r2SCAN predicts that K₄MgP₂ (R3̄m, no. 166) has a mean atomic volume of 36.6 Å³ per atom.
r2SCAN predicts that Ag₂CuAsS₄ (Pmn2₁, no. 31) has a mean atomic volume of 20.9 Å³ per atom.
r2SCAN predicts that ScBe₃As₃ (R3̄, no. 148) has a mean atomic volume of 16.6 Å³ per atom.
r2SCAN gives delafossite AgScO₂ (R3̄m, no. 166) a mean atomic volume of 13.8 Å³ per atom.
r2SCANh predicts that LiBeSb (P6₃mc, no. 186) has a mean atomic volume of 16.8 Å³ per atom. Measurements on LiBeSb (P63mc) find a volume of 16.78 Å³/atom (diffraction).
PBE predicts that BaLa2TiS5 (I4/mcm) has a mean atomic volume of 24.3 Å³ per atom.
r2SCAN gives Th₂In (I4/mcm, no. 140) a mean atomic volume of 30.8 Å³ per atom.
r2SCAN+rVV10 predicts that VOF₂·H₂O (Imm2, no. 44) has a mean atomic volume of 10.9 Å³ per atom.
r2SCAN predicts that Sr2(BH4)3Cl (Cmcm) has a mean atomic volume of 12.0 Å³ per atom.
r2SCAN+U gives FeGaTeO6 (Cmmm) a mean atomic volume of 10.6 Å³ per atom.
r2SCAN gives Zr2Re3Fe (P63/mmc) a mean atomic volume of 16.8 Å³ per atom.
r2SCAN+rVV10 gives NaTiVO₅ (Pmn2₁, no. 31) a mean atomic volume of 12.0 Å³ per atom.
r2SCAN gives Hf₄SnB₂Te (P6̄m2, no. 187) a mean atomic volume of 18.7 Å³ per atom.
r2SCAN gives AlBr3 (P21/c) a mean atomic volume of 35.5 Å³ per atom. As measured, it has a volume of 34.16 Å³/atom (293 K, diffraction).
r2SCAN+rVV10 predicts that K2Fe4O7 (P-31m) has a mean atomic volume of 12.1 Å³ per atom.
r2SCAN predicts that TmHfS (Pnma, no. 62) has a mean atomic volume of 21.7 Å³ per atom.
HSE06 gives hexagonal Na₃Bi (P6₃/mmc, no. 194) a mean atomic volume of 30.8 Å³ per atom.
r2SCAN+U predicts that CoSbF₆ (R3̄, no. 148) has a mean atomic volume of 14.5 Å³ per atom.
r2SCAN predicts that scheelite-type PbMoO₄ has a mean atomic volume of 15.0 Å³ per atom. In the lab, PbMoO4 (I41/a) shows a volume of 14.88 Å³/atom (diffraction).
r2SCAN gives YbIr₃B₂ (P6/mmm, no. 191) a mean atomic volume of 13.2 Å³ per atom.
r2SCAN+rVV10 gives BiSn₄AsTe₄ (R3̄m, no. 166) a mean atomic volume of 30.7 Å³ per atom.
PBE gives GdBi₂O₄I (P4/mmm, no. 123) a mean atomic volume of 19.3 Å³ per atom. Experiment gives it a volume of 18.45 Å³/atom (diffraction).
PBE gives Ag₂BaSnS₄ (I222, no. 23) a mean atomic volume of 26.1 Å³ per atom. When it is measured, the volume is 24.78 Å³/atom (diffraction).
r2SCANh gives Sr2MgH6 (Fm-3m) a mean atomic volume of 12.5 Å³ per atom.